First-principles data

We ran PET-OMat-S (machine-learned potential) on marcasite-type FeSe₂ (Pnnm, No. 58) (external pressure of 4 GPa) and found that its Tr(κ_L)/3 at 300 K is 32.67 W/m·K and its isotropic average of the lattice thermal conductivity tensor at 300 K in the absence of isotopic disorder is 39.30 W/m·K. In the lab, FeSe2 (Pnnm) at ambient pressure shows a thermal conductivity of 7.96 W/(m K) (polycrystal, 99.7% dense, 300 K, less the electrons' part, laser flash). When O3-NaO₂Rh is calculated with PET-OMat-S (machine-learned potential), the Tr(κ_L)/3 at 300 K is 30.71 W/m·K, the phonon thermal conductivity κ_ph in the plane normal to c at 300 K is 42.74 W/m·K, the c-axis lattice thermal conductivity at 300 K is 6.636 W/m·K and the isotropic average of the lattice thermal conductivity tensor at 300 K in the absence of isotopic disorder is 30.74 W/m·K. When wurtzite AlAs (P6₃mc, No. 186) is calculated with PET-OMAD-S (machine-learned potential), the Tr(κ_L)/3 at 300 K is 57.15 W/m·K, the phonon thermal conductivity κ_ph in the plane normal to c at 300 K is 56.70 W/m·K, the c-axis lattice thermal conductivity at 300 K is 58.04 W/m·K and the isotropic average of the lattice thermal conductivity tensor at 300 K in the absence of isotopic disorder is 57.15 W/m·K. In the lab, AlAs (sphalerite, F-43m) shows a thermal conductivity of 84 W/(m K) (300 K). In the lab, AlAs (zincblende, F-43m) shows a thermal conductivity of 0.8 W/(cm K). We ran PET-MAD-S 1.6 (machine-learned potential) on AsB₂Sb (R3m, No. 160) and found that its Tr(κ_L)/3 at 300 K is 257.4 W/m·K, its phonon thermal conductivity κ_ph in the plane normal to c at 300 K is 305.7 W/m·K, its c-axis lattice thermal conductivity at 300 K is 160.6 W/m·K and its isotropic average of the lattice thermal conductivity tensor at 300 K in the absence of isotopic disorder is 316.4 W/m·K. When AlN₃Sc₂ (P3̄m1, No. 164) (biaxially strained by +3% in the (101̄0) plane) is calculated with PET-OMat-S (machine-learned potential), the Tr(κ_L)/3 at 300 K is 8.014 W/m·K, the phonon thermal conductivity κ_ph in the plane normal to c at 300 K is 7.829 W/m·K, the c-axis lattice thermal conductivity at 300 K is 8.384 W/m·K and the isotropic average of the lattice thermal conductivity tensor at 300 K in the absence of isotopic disorder is 8.015 W/m·K. When ringwoodite (Mg₂O₄Si) is calculated with PET-MAD-S 1.6 (machine-learned potential), the Tr(κ_L)/3 at 300 K is 29.69 W/m·K and the isotropic average of the lattice thermal conductivity tensor at 300 K in the absence of isotopic disorder is 30.59 W/m·K. Measurements on Mg2O4Si (Pnma) find a thermal conductivity of 0.034 W/(cm K) (ceramic, 298 K, sintered, bulk density 2.8 g/cm3). When 3R-CuO₂Sc is calculated with PBEsol (remark: doubtful), the Tr(κ_L)/3 at 300 K is 15.05 W/m·K, the c-axis lattice thermal conductivity at 300 K is 16.25 W/m·K and the isotropic average of the lattice thermal conductivity tensor at 300 K in the absence of isotopic disorder is 15.24 W/m·K. When BGaPSb (P3m1, No. 156) (external pressure of 3 GPa) is calculated with PET-OMAD-S (machine-learned potential), the Tr(κ_L)/3 at 300 K is 53.23 W/m·K, the phonon thermal conductivity κ_ph in the plane normal to c at 300 K is 59.63 W/m·K, the c-axis lattice thermal conductivity at 300 K is 40.41 W/m·K and the isotropic average of the lattice thermal conductivity tensor at 300 K in the absence of isotopic disorder is 55.64 W/m·K. We ran PET-OMAD-S+D3(BJ) (machine-learned potential) on half-Heusler NiSbSc (F4̄3m, No. 216) (biaxially strained by +2.25% in the (001) plane) and found that its Tr(κ_L)/3 at 300 K is 12.64 W/m·K, its phonon thermal conductivity κ_ph in the plane normal to c at 300 K is 12.19 W/m·K, its c-axis lattice thermal conductivity at 300 K is 13.54 W/m·K and its isotropic average of the lattice thermal conductivity tensor at 300 K in the absence of isotopic disorder is 12.94 W/m·K. In the lab, unstrained NiSbSc (F-43m) shows a thermal conductivity of 8.1 W/(m K) (295 K, measured total). We ran PET-OMAD-S (machine-learned potential) on AlN₂Sc (R3̄m, No. 166) and found that its Tr(κ_L)/3 at 300 K is 23.94 W/m·K, its phonon thermal conductivity κ_ph in the plane normal to c at 300 K is 24.20 W/m·K, its c-axis lattice thermal conductivity at 300 K is 23.42 W/m·K and its isotropic average of the lattice thermal conductivity tensor at 300 K in the absence of isotopic disorder is 23.95 W/m·K. When MgS₄Zn₃ (P4̄3m, No. 215) is calculated with PBEsol, the Tr(κ_L)/3 at 300 K is 20.50 W/m·K and the isotropic average of the lattice thermal conductivity tensor at 300 K in the absence of isotopic disorder is 21.61 W/m·K. When zinc-blende BeS is calculated with PET-MAD-S 1.6+D3(BJ) (machine-learned potential), the Tr(κ_L)/3 at 300 K is 176.5 W/m·K and the isotropic average of the lattice thermal conductivity tensor at 300 K in the absence of isotopic disorder is 193.3 W/m·K. When C₂Cs₂Pd (P3̄m1, No. 164) is calculated with PET-OMat-S (machine-learned potential), the Tr(κ_L)/3 at 300 K is 4.019 W/m·K, the phonon thermal conductivity κ_ph in the plane normal to c at 300 K is 0.685 W/m·K, the c-axis lattice thermal conductivity at 300 K is 10.69 W/m·K and the isotropic average of the lattice thermal conductivity tensor at 300 K in the absence of isotopic disorder is 4.140 W/m·K. We ran PET-OMat-S (machine-learned potential) on GaAlN2 (P3m1) and found that its Tr(κ_L)/3 at 300 K is 123.1 W/m·K, its phonon thermal conductivity κ_ph in the plane normal to c at 300 K is 149.0 W/m·K, its c-axis lattice thermal conductivity at 300 K is 71.41 W/m·K and its isotropic average of the lattice thermal conductivity tensor at 300 K in the absence of isotopic disorder is 131.6 W/m·K. We ran PET-OMat-S (machine-learned potential) on β-cristobalite SiO2 (I-42d) (at 2 GPa) and found that its Tr(κ_L)/3 at 300 K is 19.85 W/m·K, its phonon thermal conductivity κ_ph in the plane normal to c at 300 K is 20.99 W/m·K, its c-axis lattice thermal conductivity at 300 K is 17.57 W/m·K and its isotropic average of the lattice thermal conductivity tensor at 300 K in the absence of isotopic disorder is 19.90 W/m·K. Experimentally, SiO2 (amorphous, fused silica) at ambient pressure has a thermal conductivity of 1.4 W/(m K) (bulk). Experimentally, SiO2 (low quartz, P3121) at ambient pressure has a thermal conductivity of 6 W/(m K) (single crystal, in the basal plane, 298 K). Experimentally, SiO2 (α-quartz, P3121) at ambient pressure has a thermal conductivity of 10.7 W/(m K) (single crystal, along c, 323 K). We ran PET-OMAD-S (machine-learned potential) on Bi₂O₂Se (I4/mmm, No. 139) (biaxially strained by +0.75% in the (001) plane) and found that its Tr(κ_L)/3 at 300 K is 1.926 W/m·K, its phonon thermal conductivity κ_ph in the plane normal to c at 300 K is 2.319 W/m·K, its c-axis lattice thermal conductivity at 300 K is 1.138 W/m·K and its isotropic average of the lattice thermal conductivity tensor at 300 K in the absence of isotopic disorder is 1.933 W/m·K. As measured, unstrained Bi2O2Se (I4/mmm) has a thermal conductivity of 1 W/(m K) (polycrystal, 295 K, measured total). As measured, unstrained Bi2O2Se (I4/mmm) has a thermal conductivity of 1.74 W/(m K) (single crystal, in the basal plane, 300 K, frequency-domain thermoreflectance) and a thermal conductivity of 0.92 W/(m K) (single crystal, along c, 300 K, frequency-domain thermoreflectance).